DFT results

Crystal & Symmetry & Case & Functional & Remark & Result & experimental value \\
\hline
LiCa$_3$RuO$_6$ & R-3c & - & r2SCAN & - & bulk modulus 114 GPa & - \\
NaInS$_2$ & R-3m & - & HSE06 & - & computed E$_g$^dir 3.03 eV & - \\
K$_3$GeTe$_3$ & C2/c & - & HSE06 & - & computed E$_g$^dir 1.99 eV; bandgap calculated with spin–orbit coupling (SOC) 1.85 eV & - \\
Fe$_7$Ga & I4/mmm & - & r2SCAN & - & shear modulus of elasticity 60 GPa; Young's modulus E 160 GPa & - \\
CuZn2AlS4 & I-4 & - & HSE06 & - & computed energy band gap 2.98 eV & - \\
Cd$_3$ZnSe$_4$ & I-42m & - & HISS & - & band gap calculated with HISS 2.08 eV; computed E$_g$^dir − E$_g$ (HISS) 0.00 eV & - \\
SrZn2P2 & P-3m1 & neutral Sr vacancy, Sr-rich & r2SCAN & - & energy of formation 4.07 eV & - \\
HfTeS & P-3m1 & - & rev-vdW-DF2 & - & volume 26.1 Å³ per atom & - \\
Pd$_6$B(0 0 1) surface & C2/c & - & PBEsol & - & work function Φ 5.17 eV & - \\
Mg$_3$Al$_4$Rh(HPO$_4$)$_4$(PO$_4$)$_4$·8H$_2$O(1 0 0) surface & P1 & - & r2SCAN & may be polar & specific surface energy 0.71 J/m^2 & - \\
Sr$_2$Pb(AsO$_4$)$_2$ & R-3m & - & r2SCAN & - & shear modulus of elasticity 43 GPa; Young's modulus E 111 GPa & - \\
ThPdAl & P-62m & - & LDA & - & bulk modulus 123 GPa & - \\
Mg$_2$GaPN$_4$ & Pc & - & HSE06 & - & computed E$_g$^dir 5.19 eV & - \\
Hf$_3$Ge$_2$(3 1 0) surface & P4/mbm & - & r2SCAN & - & specific surface energy 2.03 J/m^2 & - \\
NbGe & P2$_1$3 & - & r2SCAN & - & formation energy from the elements -0.39 eV/atom & - \\
Y3Te2 & Pnma & - & r2SCAN & - & formation energy from the elements -1.25 eV/atom & - \\
palladium(II) selenide (PdSe) & P4$_2$/m & (2 1 0) face & r2SCAN & - & specific surface energy 0.78 J/m^2 & - \\
NdPr$_{2}$Si$_{2}$ & P4/mbm & (111) surface & r2SCAN & - & specific surface energy 1.11 J/m^2 & - \\
calcite-type indium borate & - & - & derived from HSE06, and from the study of self-trapping (r2SCAN+rVV10, with the carrier's self-interaction removed), with any spin-orbit correction & - & computed separation of the self-trapped hole level from the CBM (any SOC correction included in the gap) 3.38 eV & - \\
Cu$_2$InAlSe$_4$ & I-4 & - & r2SCAN+rVV10 & - & net spin moment 0.00 μB/atom & - \\
TiMo$_7$(0 0 1) surface & P4/mmm & - & the study of adsorption in HSE06 (starting from r2SCAN's structures) & on one of two sides that nearly tie & H adsorption energy (HSE06) -1.02 eV & - \\
SiAs & P63/mmc & - & HSE06 & - & computed energy band gap 0.95 eV & SiAs (C2/m): band gap 1.45 eV (powder, diffuse reflectance) \\
Mg4Sn2N & I41/amd & - & r2SCAN & - & volume 18.6 Å³ per atom & - \\
CsCd$_4$As$_3$ & P4/mmm & point defect $\mathrm{V_{Cd}}^{0}$ & r2SCAN & - & ΔM$_{tot}$ per vacancy 0.00 Bohr magnetons & - \\
NaDySe$_2$ & R-3m & - & r2SCAN+rVV10 & - & volume 25.0 Å³ per atom & - \\
Ba$_8$Ga$_8$O$_{19}$ & C2/m & - & HSE06 & - & volume 14.9 Å³ per atom & - \\
Cs$_2$GeO$_2$Se(0 0 1) surface & P2$_1$/c & - & r2SCAN+rVV10 & - & VBM depth below vacuum (semi-local functional) 4.76 eV; CBM depth below vacuum (semi-local functional) 1.52 eV & - \\
Ti$_5$Al$_2$C$_3$ MAX phase & - & point defect $\mathrm{Se_{i}}$ & r2SCAN & with one Al atom pushed out of its site, with the framework broken & binding energy of a single interstitial Se atom 0.04 eV & - \\
LiGe3SbTe5 & R3m & - & r2SCAN & - & bulk modulus 32 GPa & - \\
Sr$_2$Pt$_3$Ga$_5$ & Ibam & point defect $\mathrm{V_{Ga}}^{0}$ & r2SCAN & - & ΔM$_{tot}$ per vacancy 0.00 Bohr magnetons & - \\
D024 TiNi$_3$ & - & - & r2SCAN & - & volume 11.4 Å³ per atom & volume 11.67 Å³/atom (diffraction) \\
ZnIn$_2$SnN$_4$ & I-42m & - & r2SCAN & - & shear modulus of elasticity 61 GPa; Young's modulus E 159 GPa & - \\